DFT (r2SCAN) gives LiCoGaH5 (space group P4/nmm) a mass density of 4.12 g/cc and an E_coh of 2.71 eV/atom.
DFT (PBE) gives HfMn2 (space group Fd-3m) a maximum local magnetic moment of 0.86 Bohr magnetons, a saturation magnetisation μ_0M_s of 0.40 T, an unsigned degree of spin polarisation at EF of 29 % and a magnetic energy difference ΔE = E_other − EFM (lowest-energy other order) of 13 meV per magnetic atom.
DFT (r2SCAN) gives CuMg9O10 (space group C2/m) a magnetization M of 0.00 μ_B/atom.
DFT (r2SCAN) gives K3Pt4Au2 (space group Imma) a magnetization M of 0.00 μ_B/atom.
DFT (r2SCAN) predicts that Hg4F9 (space group P-42m) has a V/N of 13.4 A^3/atom.
DFT (r2SCAN) predicts that CaPbLa2O6 (space group P21/c) has a ΔHf of -2.84 eV/atom.
DFT (PBE) gives ZrO2 (space group Cmcm) a V/N of 25.7 A^3/atom. When ZrO2 (P21/c) is measured, the volume is 11.70 Å³/atom (diffraction).
DFT (PBE) predicts that Er2YO4I (space group Cmcm) has a ΔHf of -3.25 eV/atom.